[DFT-r2SCAN] Al6PAs2Sb3 (P3m1): frequency of the lowest Γ-point optical mode (negative values denote imaginary frequencies) = 38.86 cm⁻¹
[DFT-PBEsol] WHf3O8 (C2/m), on the lattice of WTi3O8: average DOS within approximately ±0.4 eV of the Fermi level = 0.407 states/eV per atom
[DFT-r2SCAN] pyrochlore indium germanate, +2% biaxial strain parallel to (001), zero out-of-plane strain: average in-plane normal stress (+ tensile, − compressive) = 9.921 GPa
[DFT-PBE] C14 Laves phase TiFe2 (P63/mmc), +3.6% uniaxial strain along [0001], other dimensions held (remark: doubtful): net magnetic moment μ = 0.92 μB/atom
[MACE-MPA-0 (machine-learned potential)] GeGa2Te4 (I-4m2): volume per atom = 28.1 Å³/atom
[SevenNet-l3i5 (machine-learned potential)] RuOS (Pmn21), +1.6% biaxial strain parallel to (001), zero out-of-plane strain: strain energy E_s = 11.39 meV atom⁻¹, average in-plane normal stress (+ tensile, − compressive) = 8.363 GPa
[HSE03] cubic barium titanate, +3% biaxial strain parallel to (001), zero out-of-plane strain: calculated energy gap = 2.60 eV; vs measured: unstrained BaTiO3 (Pm-3m): band gap 3.41 eV (thermal gap from high-temperature equilibrium conductivity (above 600 C), conductivity minimum vs PO2)
[AM05] cubic SrTiO3 (Pm-3m), -1.5% uniaxial strain along [001]: frequency of the lowest Γ-point optical mode (negative values denote imaginary frequencies) = -115.4 cm⁻¹
[PBEsol+D3(BJ)] AsAlO3 (R3m): frequency of the lowest Γ-point optical mode (negative values denote imaginary frequencies) = 260.5 cm⁻¹
[DFT-PBEsol] anti-CdCl2-type cesium oxide, (0001) biaxial strain, ε = -2.25%: directionally averaged hole effective mass (harmonic mean) = 2.250 mₑ, strain energy E_s = 3.465 meV atom⁻¹, average in-plane normal stress (+ tensile, − compressive) = -0.707 GPa
[mBJ] HgZnPI (Pmm2): calculated energy gap = 2.05 eV
[DFT-r2SCAN] rock salt tantalum carbide (Fm-3m): bulk modulus = 341 GPa; vs measured: bulk modulus 344 GPa (room-temperature experiment of Brown et al. 1966)